| crystal | symmetry | case | measured | functional | remark | ω$_{max}$(Γ) [1/cm] |
|---|---|---|---|---|---|---|
| Na4LiI5 | Immm | - | - | r²SCAN | without LO-TO splitting | 206 |
| La2CrMoO8 | C2 | +3% uniaxial strain along [001] | - | PBEsol | without LO-TO splitting | 835 |
| zirconium molybdate | C2/m, #12 | sheared by +1.12% between the [100] and [010] axes | - | rVV10 | without LO-TO splitting | 955 |
| aluminium arsenate | I4$_1$/amd, #141 | - | - | SevenNet-0 (machine-learned potential) | without LO-TO splitting | 919 |
| TlIrTe$_2$ | P$\bar{3}$m1, #164 | - | - | optB88-vdW | without LO-TO splitting | 170 |
| gamma-GaSe | R3m | +3% shear strain between [11-20] and [1-100] | unstrained GaSe (γ, R3m): highest zone-centre phonon 307.4 cm⁻¹ (single crystal, 298 K, A1 mode, Raman scattering) | HSE06+D3 | without LO-TO splitting | 311 |
| Pb$_3$Se$_4$ | C2/m, #12 | - | - | r²SCAN | without LO-TO splitting | 148 |
| La2P | Pnnm | - | - | PBEsol | without LO-TO splitting | 278 |
| SrAg$_2$Al | R$\bar{3}$m, #166 | - | - | PET-MAD-S 1.6 (machine-learned potential) | without LO-TO splitting | 248 |
| IrNi | Pmmn, #59 | - | - | AM05 | without LO-TO splitting | 265 |
| Heusler HfPd$_2$Sn | Fm$\bar{3}$m, #225 | +1.6% (001) biaxial strain, out-of-plane dimension fixed | - | HSE06 | without LO-TO splitting | 137 |
| Sn7GeAs8Se8 | P2 | - | - | r2SCAN+D3(BJ) | without LO-TO splitting | 287 |
| SrAg$_2$Ga | R$\bar{3}$m, #166 | under uniaxial strain of -0.8% in the [1$\bar{1}$00] direction | - | HSE06 | without LO-TO splitting | 171 |
| InGa6P7 | R3m | - | - | r²SCAN | without LO-TO splitting | 392 |
| BeCu$_2$Cl$_4$ | I$\bar{4}$2m, #121 | under 8 GPa pressure | - | PET-OMat-S (machine-learned potential) | without LO-TO splitting | 580 |
| NaH$_3$N$_3$C$_3$O$_3$Cl | R3m, #160 | - | - | r2SCAN+D4 | without LO-TO splitting | 3301 |
| InBr2I | P-1 | at 2 GPa | - | PET-OMat-S+D3(BJ) (machine-learned potential) | without LO-TO splitting | 243 |
| magnesium metastannate | P2$_1$/m, #11 | under uniaxial strain of -1.6% in the [010] direction | - | rigid-ion Morse (force field) | without LO-TO splitting | 784 |
| ordered Cd$_{0.2}$Mg$_{0.8}$O | I$\bar{4}$m2, #119 | - | - | PBEsol | without LO-TO splitting | 634 |
| NaCdAs | F-43m | - | - | PBEsol | without LO-TO splitting | 204 |
| SrSnNb2O8 | C2/m | - | - | SevenNet-0 (machine-learned potential) | without LO-TO splitting | 880 |
| beta-calcium nitride | - | - | - | PBEsol | without LO-TO splitting | 433 |
| gadolinium pyrosilicate | C2/m, #12 | -0.75% (100) biaxial strain | - | r²SCAN | without LO-TO splitting | 1060 |
| Ga$_2$Se$_2$Te | I4$_1$md, #109 | under uniaxial strain of -2% in the [001] direction | - | PBEsol | without LO-TO splitting | 284 |
| Zr2AgAl | P4/mmm | +0.5% uniaxial strain along [110] | - | EAM (force field) | without LO-TO splitting | 233 |
| HfNbSi$_2$C$_4$ | P3m1, #156 | -0.75% (0001) biaxial strain | - | HSE06 | without LO-TO splitting | 833 |
| vanadium monoselenide | P$\bar{6}$m2, #187 | - | - | PET-OMat-S (machine-learned potential) | without LO-TO splitting | 272 |
| Ba2ZnTe2F2 | P-4m2 | - | - | SevenNet-0 (machine-learned potential) | without LO-TO splitting | 240 |
| SrAuSF | P4/nmm, #129 | - | - | BEEF-vdW | without LO-TO splitting | 291 |
| CuAu-ordered copper indium sulfide | P$\bar{4}$m2, #115 | -1.5% (110) biaxial strain | unstrained CuInS2 (I-42d): highest zone-centre phonon 328 cm⁻¹ (infrared spectroscopy) | r²SCAN | without LO-TO splitting | 310 |
| barium zincate | P3$_1$21, #152 | - | - | r²SCAN | without LO-TO splitting | 628 |
| ordered Zr$_2$Ge$_{0.5}$Si$_{0.5}$ | I422, #97 | -3% (100) biaxial strain | - | PBEsol | without LO-TO splitting | 349 |